monoclinic W2MoSiGe5 [C2], (0 0 1) facet, 6.7 Å slab by RPBE -> work function 4.26 eV
Zintl phase NaTl, (0 0 1) facet, 9.6 Å slab by PBE -> mean distance to the nearest neighbour 3.329 Å, distance between the film's outermost nuclei 8.183 Å, shortest distance between two atoms 3.281 Å
Si by CHGNet 0.3.0 (machine-learned potential) -> volume 20.4 Å³ per atom [experiment: volume = 20.02 Å³/atom (300 K, diffraction)]
cubic MoCoSi (molybdenum cobalt silicide) [F-43m] by PBEsol -> formation energy -0.25 eV per atom
α-MgCl2 [R-3m], sheet, 3 ML by PBE+D3 -> ionization potential 8.13 eV
TiSi2-type TiGe2, (1 0 0) facet, 7.6 Å slab by PW91 -> density of states within about 0.2 eV of the Fermi level 0.792 states/eV per atom
monoclinic InGaAl2N4 (indium gallium aluminum nitride) [Pm], neutral Ga on the Al site (site 1 of 2), 32-atom supercell, elemental reference states by r2SCAN (remark: doubtful: it includes the strain energy of another functional's geometry) -> formation energy 2.07 eV
trigonal PtPBr [P3m1], sheet, 3 ML by optB88-vdW (remark: doubtful) -> ionization potential 5.37 eV
hexagonal MoP (molybdenum phosphide) [P-6m2], S on the P site, 25% S doping by MS2 -> density of states within about 0.4 eV of the Fermi level 0.384 states/eV per atom
orthorhombic VTaO4 (vanadium tantalum oxide) [Cmmm], (0 1 0) facet, 13.5 Å slab by PBE -> work function 4.83 eV
GeSiCSn [P3m1], (11-20) surface, 3.7 Å film by PET-OMat-S (machine-learned potential) -> surface energy 0.72 J/m²
Cu5Zn2 [C2/m], (001) surface, 5.8 Å film by PET-OMat-S (machine-learned potential) -> surface energy 1.54 J/m²